[PBEsol] YAlPAs in Pmm2, Si substituting for Al, 10% Si: calculated widest gap near the Fermi level = 0.294 eV, calculated gap between filled and empty levels = 0.000 eV
[PBE] HfNCl, Nb substituting for Hf in a sheet, 1 in 8: calculated widest gap near the Fermi level = 2.076 eV, calculated gap between filled and empty levels = 0.000 eV
[revTPSS] Föppl-structure lithium peroxide: calculated widest gap near the Fermi level = 2.309 eV, calculated gap between filled and empty levels = 2.309 eV [experimental value: optical gap 3.0 eV (powder, 295 K, UV/Vis diffuse reflectance)]
[r²SCAN] InGa2P3 in Cm, As substituting for P (next to 3 Ga and 1 In), under -3.6% of biaxial strain in the (11-20) plane ({110} on the underlying cubic axes), 1 in 12: calculated widest gap near the Fermi level = 1.117 eV, calculated gap between filled and empty levels = 1.117 eV
[PBE0@PBE] hexagonal lanthanum oxide: calculated widest gap near the Fermi level = 6.393 eV, calculated gap between filled and empty levels = 6.393 eV [experimental value: band gap 5.5 eV (optical edge)]
[LDA] ordered W0.75Mo0.25Se2 in Pmm2, V_Se (q = 0) (site 4 of 4), 24-atom supercell: calculated widest gap near the Fermi level = 0.354 eV, calculated gap between filled and empty levels = 0.354 eV
[HSE06] CsBr in I4/mmm, neutral H interstitial, under -1.5% of biaxial strain in the (001) plane, 32-atom cell: calculated widest gap near the Fermi level = 3.860 eV, calculated gap between filled and empty levels = 3.860 eV, net spin moment of the cell = 1 μB, largest spin moment on one atom = 0.363 μB [experimental value: undoped CsBr (Pm-3m): band gap 7.3 eV]
[HSEsol] SnGeSiN4 in Pm, V substituting for Sn (site 1 of 2), 1 in 4 (remark: doubtful): calculated widest gap near the Fermi level = 2.087 eV